First-principles data

Compound & Symmetry & Case & Method & Remark & Result & measured \\
\hline
InGa3N3As & Cm, No. 8 & +3% (010) biaxial strain & DFT-r2SCAN & without LO-TO splitting & maximum zone-center phonon frequency (no LO-TO splitting) 567 1/cm & - \\
YSc2InN4 & I4/mmm, No. 139 & under uniaxial strain of -1% in the [110] direction & DFT (LDA) & - & calculated bandgap 0.56 eV & - \\
LaAs2O4I & P4/mmm, No. 123 & - & DFT-PBEsol & - & V/N 16.1 Å³/atom & - \\
Al2BP3 & Imm2, No. 44 & +2.25% (001) biaxial strain & DFT-PBEsol & - & length of lattice vector a 3.665 Å; cell parameter along the b axis 11.18 Å; lattice parameter c 5.151 Å; D_calc 2.481 g/cm^3; nearest-neighbor distance averaged over all atoms 2.130 Å; shortest Al–neighbor distance in the first coordination shell 2.344 Å & - \\
SrAuP & P-6m2 & - & SevenNet-l3i5 (machine-learned potential) & - & second-order elastic constant C44 14.53 GPa; polycrystalline Poisson's ratio ν (Hill average) 0.351; longitudinal sound velocity v_l (polycrystalline) 3.397 km s⁻¹; shear sound speed (polycrystalline) 1.629 km s⁻¹; θ_D from elastic constants 189.4 K & - \\
ScInAl2N4 & P-4m2, No. 115 & +1.2% (100) biaxial strain & DFT-r2SCAN & without LO-TO splitting & maximum zone-center phonon frequency (no LO-TO splitting) 747 1/cm & - \\
CaMg2CdO4 & Cmmm, No. 65 & +3% equibiaxial strain in (001), other strain components zero & r2SCAN+D3(BJ)-ATM & - & E(ε) − E(0) 21.20 meV per atom; ⟨σ_∥⟩ (tension positive) 9.167 GPa & - \\
IrRhPt10 & C2/m, No. 12 & +4.5% equibiaxial strain in (001), other strain components zero & DFT (LDA) & - & average DOS within approximately ±0.4 eV of the Fermi level 1.710 states/eV per atom & - \\
Li2PtO3 & C2/m, No. 12 & - & DFT-HSE06 & - & calculated bandgap 3.77 eV & band gap 2.3 eV (UV-visible reflectance) \\
hexagonal diamond Si & - & +1.5% equibiaxial strain in (0001), other strain components zero & DFT-PBEsol & without LO-TO splitting & maximum zone-center phonon frequency (no LO-TO splitting) 492 1/cm & unstrained Si (4-layer polytype, P63/mmc): highest zone-centre phonon 516 cm⁻¹ (powder, Raman at room temperature) \\
CoPdAs & F-43m & on the lattice of RuPdAs & DFT-r2SCAN & doubtful: the cells may be in different spin or electronic states, so their differences needn't come from the stated change & average DOS within approximately ±0.2 eV of the Fermi level 0.689 states/eV per atom; average Fermi velocity 5.285 10⁵ m/s & - \\
In5PAsSb3 & R3m, No. 160 & - & PET-OMat-S (machine-learned potential) & without LO-TO splitting & maximum zone-center phonon frequency (no LO-TO splitting) 280 1/cm & - \\